Simulation summary

r²SCAN gives RbHgO (I4/mmm) a V/N of 27.6 Å³/atom.

HSE06+D3 predicts that Bi4As2S3 (P-3m1) has a formation enthalpy of -0.21 eV atom⁻¹.

HSE gives Li4Mn3Cr(PO4)4 (Pm) a V/N of 10.8 Å³/atom.

r²SCAN predicts that BaI2 (barium iodide) (P-3m1, No. 164) has a formation enthalpy of -2.03 eV atom⁻¹. Experiment gives BaI2 (Pnma) a formation enthalpy of -602 kJ/mol (298 K).

r²SCAN+rVV10 gives ZrV2S5 (P4/mmm, No. 123) a maximum on-site magnetic moment of 1.52 μ_B, a saturation magnetisation μ_0M_s of 0.00 T, a magnitude of the spin polarisation of the Fermi-level density of states of 0.00 % and an E(lowest non-FM order) − E(FM) of -118 meV per magnetic atom.

r²SCAN+rVV10 predicts that FeGa3O6 (P-6m2) has a shear elastic modulus of 75 GPa and a modulus of elasticity in tension of 200 GPa.

r²SCAN+U predicts that Ca2NbVO6 (P21/c) has a maximum on-site magnetic moment of 1.47 μ_B, a saturation magnetisation μ_0M_s of 0.00 T and an E(lowest non-FM order) − E(FM) of -5 meV per magnetic atom.

r²SCANh predicts that LiBa3Sc2GaAs2O5 (I-4m2, No. 119) has a formation enthalpy of -2.62 eV atom⁻¹.

r²SCAN gives double perovskite K2NaAlH6 a bulk modulus of 30 GPa.

r²SCAN gives the ScW2Re2C4 (0001) surface (P3m1, No. 156) a surface energy of 3.41 J/m^2.

r²SCAN+U+rVV10 gives V(AsO4)F (P41) (remark: the magnetic order is undecided) a maximum on-site magnetic moment of 0.79 μ_B, a saturation magnetisation μ_0M_s of 0.00 T and an E(lowest non-FM order) − E(FM) of 0.0 meV per magnetic atom.

GGA-PBEsol predicts that the Ca5PtSi2 (411) surface (I4/mcm, No. 140) has a surface energy of 0.74 J/m^2.

r²SCAN predicts that Sc3Sn4B (P2/c) has a density of 6.11 g cm⁻³, a signed distance to the hull of all other phases (positive above) of 62 meV per atom, a cohesive energy per atom of 4.46 eV atom⁻¹ and a density of states at the Fermi energy of 0.47 per eV per atom.

r²SCAN predicts that Na3CdOF3 (P4/mmm, No. 123) has a total magnetic moment per atom of 0.00 μB per atom.

r²SCAN+U gives the (011) surface plane of MnSO4 (manganese sulphate) (Cmcm, No. 63) a VBM depth below vacuum of 7.19 eV.

HSE06+D3 predicts that (H3O)Fe2O(AsF5)(AsF6)3F2 (C2/m, No. 12) has a formation enthalpy of -2.11 eV atom⁻¹.

r²SCAN gives MnAs (P63/mmc) a total magnetic moment per atom of 1.97 μB per atom. As measured, MnAs (hexagonal NiAs-type, P63/mmc) has a saturation moment per atom of 1.7 μB (single crystal, 0 K, magnetization).

r²SCAN predicts that ZrNbMoN5 (Pnma) has a density of 5.66 g cm⁻³, a signed distance to the hull of all other phases (positive above) of 62 meV per atom and a cohesive energy per atom of 6.20 eV atom⁻¹.

r²SCAN gives Ca3ScAlSb4 (P2_1, No. 4) a total magnetic moment per atom of 0.00 μB per atom.

r²SCAN gives LuScCr4Si4 (P2_1/m, No. 11) a total magnetic moment per atom of 0.00 μB per atom.

r²SCAN+rVV10 gives CdSb2 (Pna2_1, No. 33) (without spin polarization) a V/N of 35.3 Å³/atom.

r²SCAN predicts that CoRhSi (Cmcm, No. 63) has a maximum on-site magnetic moment of 1.54 μ_B, a saturation magnetisation μ_0M_s of 0.00 T, a magnitude of the spin polarisation of the Fermi-level density of states of 0.00 % and an E(lowest non-FM order) − E(FM) of -67.9 meV per magnetic atom.

r²SCAN+U gives SrV2O5 (C2/c) a total magnetic moment per atom of 0.00 μB per atom.

r²SCAN gives Ca2Bi2(PO4)3Cl (P1, No. 1) a V/N of 14.5 Å³/atom.